Na3LiCl3Br (No. 123)
functional: HSE06+BSE
binding energy E_b of the lowest-energy direct exciton: 0.787 eV
lowest bright exciton energy: 5.569 eV
index of refraction n at a wavelength of 589 nm accounting for electron-hole attraction: 1.810

Mg2ZnP2 (P3m1)
functional: PET-OMAD-S (machine-learned potential)
mean atomic volume: 18.0 Å³ per atom

KIrSe2 (R3m)
functional: DFT-PBEsol
bulk modulus: 62 GPa

Rb2KTcO4 (I-4), at 2.5 GPa
functional: DFT-r2SCAN
remark: without LO-TO splitting
top zone-centre optical mode: 816 cm^-1

GeS2 (P42/nmc)
functional: HSE06+D3(BJ)
calculated min. direct gap: 2.554 eV

Ta2SiC (P63/mmc)
functional: DFT-r2SCAN
ab-plane electron-phonon resistivity at room temperature: 22.71 μΩ·cm
e-ph resistivity at room temperature (I ∥ c): 13.68 μΩ·cm
electron-phonon coupling constant λ: 0.368
electron MFP at room temperature: 8.942 nm

TaS (No. 166)
functional: DFT-HSE06
calculated bandgap energy: 0.00 eV

TiIr (Cmmm), -1.5% biaxial strain in the (001) plane
functional: GAM
electronic density of states near the Fermi level (within about 0.2 eV): 0.862 states/eV per atom
mean magnitude of the group velocity on the Fermi surface: 3.654 10⁵ m/s
energy relative to the unstrained structure: 11.85 meV/atom
average in-plane stress (tensile positive): -7.092 GPa

ZnGeAs2 (No. 160)
functional: r²SCAN+rVV10
mean atomic volume: 22.5 Å³ per atom
measured: ZnGeAs2 (I-42d): volume = 22.40 Å³/atom (diffraction)

RbLi2Sb (No. 160)
functional: DFT-PBEsol
remark: doubtful: the gap is so narrow that the bands may be inverted
direction-averaged hole mass m_h (harmonic mean): 0.410 m_e

AgCo2BO4 (No. 121)
functional: DFT-r2SCAN
remark: not the ground state
calculated bandgap energy: 0.81 eV

PbGe2Te3 (No. 8)
functional: DFT-r2SCAN
electron effective mass: 0.21 m_e

D022 NbAl3 (No. 139), -1% [100] uniaxial strain
functional: MS-B86bl
mean atomic volume: 15.9 Å³ per atom

AgSn2 (No. 225), (111) plane strained biaxially by +1.6%
functional: HSEsol
remark: without LO-TO splitting
top zone-centre optical mode: 130 cm^-1

Pb6CdTe7 (I4/mmm)
functional: r²SCAN+rVV10
electron effective mass: 0.18 m_e

L12 CrPt3 (No. 221), (001) plane strained biaxially by +1.5%
functional: BEEF-vdW
mean atomic volume: 15.5 Å³ per atom
measured: unstrained CrPt3 (Pm-3m): volume = 14.52 Å³/atom (diffraction)